{"compound": "rhombohedral Cd1 Cu2 Sc4 Zn1", "space_group": "#166", "system": "+1.5% (0001) biaxial strain", "method": "r2SCAN+D3(BJ)-ATM", "mean atomic volume [Å3/atom]": 18.7}
{"compound": "cubic ordered V3Ge0.5Sn0.5", "space_group": "#200", "system": "P = 6 GPa", "method": "DFT-PBEsol", "mean atomic volume [Å3/atom]": 13.5}
{"compound": "gamma′-Ni3Al", "space_group": "Pm-3m", "system": "+2% biaxial strain in the (001) plane", "method": "EAM (force field)", "mean atomic volume [Å3/atom]": 11.0}
{"compound": "α-molybdenum diboride", "space_group": "#191", "system": "-3% (11-20) biaxial strain", "expt.": "unstrained MoB2 (P6/mmm): volume = 8.14 Å³/atom (diffraction)", "method": "PET-MAD-S 1.6 (machine-learned potential)", "mean atomic volume [Å3/atom]": 8.4}
{"compound": "triclinic C7H8O2Te", "space_group": "#2", "method": "r2SCAN+D3(BJ)-ATM", "mean atomic volume [Å3/atom]": 10.7}
{"compound": "In2GaAl2BAs6", "space_group": "P1", "system": "Cm order with 30% unlike pairs", "method": "DFT-PBEsol", "mean atomic volume [Å3/atom]": 22.7}
{"compound": "YBa2Ag3O6", "space_group": "P4/mmm", "method": "MACE-MPA-0 (machine-learned potential)", "mean atomic volume [Å3/atom]": 17.9}
{"compound": "trigonal C6 N6 Na2 Pt1", "space_group": "#162", "system": "+1.5% (0001) biaxial strain", "method": "hybrid DFT (HSE06)", "mean atomic volume [Å3/atom]": 17.7}
{"compound": "rhombohedral C3 P2 V5", "space_group": "#166", "method": "DFT (r2SCAN)", "mean atomic volume [Å3/atom]": 10.6}
{"compound": "triclinic Ag1 Ga1 P2 S5 Se1", "space_group": "#1", "method": "HSE06+D3", "mean atomic volume [Å3/atom]": 21.4}
{"compound": "orthorhombic Mg2 N4 Si1 Ti1", "space_group": "#31", "system": "+1.5% (001) biaxial strain", "method": "hybrid DFT (HSE06)", "mean atomic volume [Å3/atom]": 11.6}
{"compound": "monoclinic Co2 Cu8 Pt1", "space_group": "#12", "method": "DFT-PBEsol", "mean atomic volume [Å3/atom]": 11.6}
{"compound": "orthorhombic ordered MgTe0.2Se0.8", "space_group": "#71", "system": "+1% (100) biaxial strain", "method": "hybrid DFT (HSE06)", "mean atomic volume [Å3/atom]": 21.8}
{"compound": "Cr3Mo3Ge2", "space_group": "R32", "method": "PET-OMat-S (machine-learned potential)", "mean atomic volume [Å3/atom]": 13.7}
{"compound": "NaN3", "space_group": "R-3m", "method": "DFT-PBEsol", "mean atomic volume [Å3/atom]": 14.6}
{"compound": "rhombohedral ordered Si0.2Ge0.8", "space_group": "#166", "method": "DFT-PBEsol", "mean atomic volume [Å3/atom]": 22.2}
{"compound": "CaCuSb2", "space_group": "P4/nmm", "method": "OFR2", "mean atomic volume [Å3/atom]": 23.2}
{"compound": "monoclinic Na2 Te5", "space_group": "#12", "method": "DFT (r2SCAN)", "mean atomic volume [Å3/atom]": 34.1}
{"compound": "Pd6FeAl2", "space_group": "Fmmm", "method": "SevenNet-0 (machine-learned potential)", "remark": "doubtful: it relaxed to a cell whose proportions differ from the given one's by over 8%", "mean atomic volume [Å3/atom]": 14.6}
{"compound": "CF4", "space_group": "C2/c", "system": "at 8 GPa", "expt.": "CF4 (C2/c) at ambient pressure: volume = 13.32 Å³/atom (diffraction)", "method": "vdW-DF-C09", "mean atomic volume [Å3/atom]": 9.0}
{"compound": "orthorhombic Fe7 Pd1", "space_group": "#47", "method": "rVV10", "mean atomic volume [Å3/atom]": 12.4}
{"compound": "FeZn6", "space_group": "Fm-3m", "method": "DFT (LDA)", "mean atomic volume [Å3/atom]": 13.4}
{"compound": "Rb2SrZn2S4", "space_group": "C2/m", "method": "DFT-PBEsol", "mean atomic volume [Å3/atom]": 25.7}
{"compound": "orthorhombic C2 N2 Se3", "space_group": "#62", "expt.": "volume = 21.99 Å³/atom (diffraction)", "method": "r2SCAN+D3(BJ)", "mean atomic volume [Å3/atom]": 21.1}